Task: estimate the LDA+U result for YScCu2O4 (P-3m1, trigonal) (-3.6% biaxial strain parallel to (0001)).
Answer: calculated band gap 2.8 eV

Q: What does PBEsol give for Ni3Sn (P63/mmc) (+1% uniaxial strain along [0001])?
A: The calculated band gap is 0.0 eV.
In experiments on unstrained Ni3Sn (P63/mmc), the band gap is 0 eV (a metal, no gap).

Task: estimate the LDA (VWN) result for Zn3BeN2O (P4/mmm, tetragonal).
Answer: calculated band gap 0.0 eV

Q: What does evGW0@r2SCAN give for Ag2HgSiS2Te2 (C2)?
A: The calculated band gap is 1.1 eV.

Task: estimate the r2SCAN result for Cs2MnF4 (I4/mmm, tetragonal).
Answer: calculated band gap 2.9 eV

Q: What does rev-vdW-DF2 give for PbSnSe2 (Amm2, orthorhombic) (+2% uniaxial deformation along [010])?
A: The calculated band gap is 0.4 eV.

Q: What does mBJ give for Lu2Zr2S7 (Fd-3m, cubic) (cell parameters taken from La2Zr2S7)?
A: The calculated band gap is 1.4 eV.

Q: What does HSE06 give for Pd8Te (I4/mmm, tetragonal)?
A: The calculated band gap is 0.0 eV.

Q: What does HSE06 give for Sr2ZrSnO6 (Fm-3m, cubic)?
A: The calculated band gap is 5.9 eV.

Q: What does PBEsol give for Hf2ZrTiN4 (C2/m, monoclinic) (-2% uniaxial deformation along [100])?
A: The calculated band gap is 0.0 eV.

Task: estimate the r2SCAN+D3(BJ) result for C22F14 (P21/c, monoclinic) (biaxially strained by -3% in the (010) plane, cell otherwise fixed).
Answer: calculated band gap 0.4 eV
In the lab, C22F14 (P21/c) shows a band gap of 2.5 eV (film, 10 nm).

Task: estimate the TM result for LaPtBiO (P4/nmm, tetragonal).
Answer: calculated band gap 0.0 eV